Simulation summary

BiNiO4 in I4_1md, No. 109 by r²SCAN+U -> magnetic moment per atom 0.17 μB per atom
CuSnSbTe3 in R3m, no spin by r²SCAN+rVV10 -> volume 29.3 Å³ per atom
Fe7C3 in P63mc by DFT (r2SCAN) -> bulk elastic modulus 246 GPa [experiment: bulk modulus 201 GPa (hexagonal, ferromagnetic, 300 K, powder XRD in diamond-anvil cell and multi-anvil press)]
Bi4Ta2O11 in P-1, No. 2 by DFT (r2SCAN) -> r2SCAN phonon thermal conductivity in the a direction at 300 K from Boltzmann transport theory 1.45 W m⁻¹ K⁻¹, b-axis κl at T = 300 K obtained by solving the BTE with the r²SCAN functional 1.91 W m⁻¹ K⁻¹, lattice thermal conductivity along the c axis at 300 K (BTE, r2SCAN) 1.30 W m⁻¹ K⁻¹, r2SCAN BTE mean free path Λ50 at 50% thermal conductivity accumulation at 300 K 9.5 nm, κL (avg., isotopically pure, 300 K, r2SCAN-BTE) 1.55 W m⁻¹ K⁻¹, four-phonon scattering rate of heat-carrying phonons normalized to their total rate at 300 K (Boltzmann equation, r2SCAN functional) 15.6 %